Computed values

tetragonal Fe1 In1 Li2 O4 [No. 119] by LDA → magnetic moment 0.3 μB per atom
CaCdPF [P4/nmm] by SevenNet-l3i5 (machine-learned potential) (remark: doubtful: it includes the strain energy of another functional's geometry) → formation energy -1.7 eV per atom
Heusler Co2FeGe [No. 225] by PBEsol → formation energy -0.2 eV per atom; vs measured: formation enthalpy -46 kJ/mol (give or take 0.022, at 298 K, by direct synthesis calorimetry)
monoclinic As7 Ga7 P1 Sb1 [No. 8] by MACE-MPA-0 (machine-learned potential) → volume 24 Å³ per atom
rhombohedral Co1 Pd1 [No. 166] by PBE → density of states within about 0.2 eV of the Fermi level 1.163 states/eV per atom, mean Fermi velocity 3.379 10⁵ m/s, spin polarisation near the Fermi level -75.36 %, largest spin moment on one atom 1.958 μB; vs measured: Co1 Pd1 (phase not stated): ordered moment 1.97 μB (for Co, neutron diffraction)
trigonal Ag1 Au1 Bi1 Cu1 [No. 156] by PBEsol → density of states within about 0.2 eV of the Fermi level 0.361 states/eV per atom
trigonal Hf1 S1 Se1 [No. 156] by MACE-MPA-0+D3(BJ) (machine-learned potential) → lowest optical phonon at the zone centre (negative if imaginary) 127.4 cm⁻¹
rock-salt SiC [Fm-3m] by r²SCAN (remark: doubtful: it includes the strain energy of another functional's geometry) → formation energy 0.5 eV per atom; vs measured: SiC (3C, F-43m): formation enthalpy -64 kJ/mol
delafossite ScCuO2 [R-3m], +2.25% shear strain between [11-20] and [1-100] by PBE (remark: doubtful) → hole mass (harmonic mean over directions) 0.908 m_e
Re2Se3Te, sheet by PBE → formation energy -0.1 eV per atom
GaSb (gallium(III) antimonide) by PBE → Vickers hardness (empirical estimate) 4.387 GPa, longitudinal speed of sound in a polycrystal 3.970 km/s, transverse speed of sound in a polycrystal 2.341 km/s, elastic Debye temperature 248.6 K; vs measured: microindentation hardness 4.48 GPa, longitudinal speed of sound 4.26 km/s (298 K), transverse speed of sound 2.52 km/s, Debye temperature 270 K (ZnS type)
cubic SmS (samarium monosulphide) [No. 225] by HSE03 → largest spin moment on one atom 5.623 μB
wurtzite cuprous chloride [No. 186] by GW (G0W0 from PBE) → calculated band gap 1.3 eV; vs measured: CuCl (F-43m): band gap 3.4 eV (direct)
h-BN [P63/mmc], -0.75% biaxial strain in the (0001) plane by HSE06@PBE → calculated band gap 4.8 eV; vs measured: unstrained BN (hexagonal layered, P63/mmc): band gap 6.08 eV (two-photon excitation spectroscopy)
rhombohedral ordered Ga0.25In0.75P0.5Sb0.5 [No. 160] by SevenNet-l3i5 (machine-learned potential) → bulk modulus 42 GPa
rhombohedral ordered MgGe0.5Si0.5O3 [No. 146] by LDA → electron effective mass 0.39 electron masses
trigonal Ba1 Cd2 Sb2 [No. 164] by PBE → bulk modulus 35 GPa
rhombohedral Cl2 I1 Na1 [No. 166] by PBE → hole mass (harmonic mean over directions) 1.770 m_e
S1 Se1 Sn1, ultrathin sheet by HSE06 → calculated smallest direct gap 2.191 eV
CrBr3, sheet, +1.5% biaxial strain in its plane by PBE → magnetic moment 0.8 μB per atom
rhombohedral N8 Pb1 Si5 [No. 166], (0001) in-plane biaxial strain of +1.5% by r²SCAN → static dielectric constant 16
rhombohedral As1 Li2 O6 Ta1 [No. 148] by PET-OMAD-S (machine-learned potential) → lowest optical phonon at the zone centre (negative if imaginary) 83.77 cm⁻¹
hexagonal ordered InSe0.5S0.5 [No. 187], (0001) in-plane biaxial strain of +3% by PET-MAD-S 1.6+D3(BJ) (machine-learned potential) → energy relative to the unstrained cell 12.88 meV/atom, mean in-plane stress, positive in tension 2.333 GPa
tetragonal Co4 Fe7 Ni3 [No. 99] by PBEsol → calculated band gap 0.0 eV